monoclinic IrPt$_{2}$NiSi$_{4}$ [Pm, monoclinic]; GGA-PBEsol; lattice constant a 5.382 Å; lattice constant b 3.506 Å; lattice constant c 5.927 Å; density 11.19 g/cm³; mean distance to the nearest neighbour 2.377 Å; β of the conventional cell 90.05 °
Sb$_{2}$OS$_{2}$ (antimony oxysulfide), nanosheet; r2SCAN meta-GGA; lattice constant a 4.060 Å; lattice constant b 10.23 Å; mean distance to the nearest neighbour 2.274 Å; height between the outermost atoms 3.112 Å; shortest distance from S to its first shell of neighbours 2.417 Å; longest distance from S to its first shell of neighbours 2.723 Å
Ni2GeSi [Pmc21]; GGA-PBEsol; lattice constant a 3.420 Å; lattice constant b 5.630 Å; lattice constant c 5.177 Å; density 7.267 g/cm³; mean distance to the nearest neighbour 2.290 Å; shortest distance from Si to its first shell of neighbours 2.266 Å
tetragonal GaAl$_{2}$SbAs$_{2}$ [I$\bar{4}$m2, tetragonal]; GGA-PBE; lattice constant a 4.179 Å; lattice constant c 17.71 Å; density 4.244 g/cm³; mean distance to the nearest neighbour 2.534 Å; shortest distance from Sb to its first shell of neighbours 2.648 Å; longest distance from Sb to its first shell of neighbours 2.648 Å
tetragonal NaZnSb (sodium zinc antimonide) [P4/nmm, tetragonal]; GGA-PBEsol; lattice constant a 4.397 Å; lattice constant c 7.399 Å; density 4.880 g/cm³; mean distance to the nearest neighbour 2.903 Å; vs experimental value: a = 4.42, c = 7.478 Å (tetragonal PbClF (Cu2Sb) type, single crystal, 173 K, single-crystal X-ray diffraction)
cubic ordered Sn$_{0.5}$Ge$_{0.5}$ [F$\bar{4}$3m, cubic], at 4.5 GPa; GGA-PBE; lattice constant a 6.047 Å; density 5.748 g/cm³; mean distance to the nearest neighbour 2.618 Å; shortest distance from Sn to another atom 2.618 Å
monoclinic ZrSi$_{2}$N$_{4}$ [Pm, monoclinic], -1.2% [010] uniaxial strain; GGA-PBE; lattice constant a 7.872 Å; lattice constant b 3.050 Å; lattice constant c 7.877 Å; density 3.910 g/cm³; mean distance to the nearest neighbour 1.800 Å; shortest distance from Zr to its first shell of neighbours 1.952 Å
Lu8CoGa3 [P63mc]; GGA-PBE; lattice constant a 9.790 Å; lattice constant c 6.774 Å